SrIn2As2 (P63/mmc): calculated and measured properties

### Lattice constant c
| source | value | notes |
|---|---|---|
| r²SCAN+rVV10 | 18.13 Å | calculated |
| DFT-PBEsol | 17.99 Å | calculated |
| DFT-r2SCAN | 18.21 Å | calculated |
| DFT-PBE | 18.31 Å | calculated |
| DFT (LDA) | 17.74 Å | calculated |
| vdW-DF-cx | 18.02 Å | calculated |
| B3LYP | 18.44 Å | calculated |
| SCAN | 18.08 Å | calculated |
| DFT-HSE06 | 18.23 Å | calculated |
| PBE0 | 18.21 Å | calculated |
| r²SCAN0 | 18.16 Å | calculated |
| RPBE | 18.57 Å | calculated |
| revPBE+D3 | 18.03 Å | calculated |
| BEEF-vdW | 18.45 Å | calculated |
| lab | 18.067 Å | hexagonal |
| lab | 18.11 Å | hexagonal EuIn2P2 type, single crystal, 200 K, single-crystal X-ray diffraction |

### Lattice constant a
| source | value | notes |
|---|---|---|
| r²SCANh | 4.241 Å | calculated |
| vdW-DF3-opt2 | 4.262 Å | calculated |
| DFT-PBE | 4.301 Å | calculated |
| DFT (LDA) | 4.184 Å | calculated |
| BEEF-vdW | 4.34 Å | calculated |
| DFT-HSE06 | 4.248 Å | calculated |
| optB86b-vdW | 4.261 Å | calculated |
| revPBE+D3 | 4.225 Å | calculated |
| PBE0 | 4.244 Å | calculated |
| HSE06+D3 | 4.177 Å | calculated |
| HSEsol | 4.203 Å | calculated |
| vdW-DF-cx | 4.24 Å | calculated |
| DFT-r2SCAN | 4.252 Å | calculated |
| BLYP | 4.398 Å | calculated |
| lab | 4.222 Å | hexagonal EuIn2P2 type, single crystal, 200 K, single-crystal X-ray diffraction |